Within GGA-PBE, tetragonal TiNiAl2 intermetallic in I4/mmm is found to have a volume of 14.2 Å³ per atom. trigonal lanthanum aluminate in P3m1 was studied in rSCAN, where its volume equals 13.4 Å³ per atom. As measured, LaAlO3 (Pm-3m) has a volume of 11.11 Å³/atom (diffraction). InGaAlN3 in P3m1 was studied in PET-MAD-S 1.6 (machine-learned potential), where its volume equals 12.4 Å³ per atom. hexagonal Mg4SSe3 in P-6m2 was studied in GGA-PBEsol, where its volume equals 23.5 Å³ per atom. Within r²SCAN, corundum-type Mg4O9Ta2 (ε_biax = +3% in the (11-20) plane, all other strains zero) (remark: doubtful) is found to have a ΔE vs. the undeformed cell of 20.68 meV per atom. Within GGA-PBE, InScN2 in P-4m2 is found to have a hole conductivity effective mass (directional harmonic mean) of 1.157 m_e, a G_H of 45.00 GPa, an E_VRH of 121.0 GPa, an elastic stiffness c11 of 219.2 GPa and an elastic stiffness c12 of 65.61 GPa. InTe in R3m (on the lattice of InSe) was studied in optB88-vdW, where its bulk modulus K equals 60 GPa. In the lab, InTe (I4/mcm) shows a bulk modulus of 28.7 GPa (high-pressure diffraction). Within GGA-PBE, pyrochlore indium germanate (-1% (110) biaxial strain) is found to have a calculated bandgap energy of 1.15 eV. Experimentally, unstrained In2Ge2O7 (C2/m) has a band gap of 4.43 eV. Within PET-OMat-S (machine-learned potential), gallium arsenide (-0.8% (001) biaxial strain) is found to have a ΔE vs. the undeformed cell of 1.053 meV per atom and an average in-plane stress (tensile positive) of -0.862 GPa. cubic silver tungsten oxide (AgWO3) in Pm-3m was studied in GGA-PBE, where its electronic density of states near the Fermi level (within about 0.2 eV) equals 0.226 states/eV per atom. Within HSE06@PBE, CdZnTe2 in P3m1 is found to have a calculated min. direct gap of 1.652 eV. Within r²SCAN, monoclinic lead silicide (Pb9Si7) in Cm is found to have a calculated bandgap energy of 0.00 eV.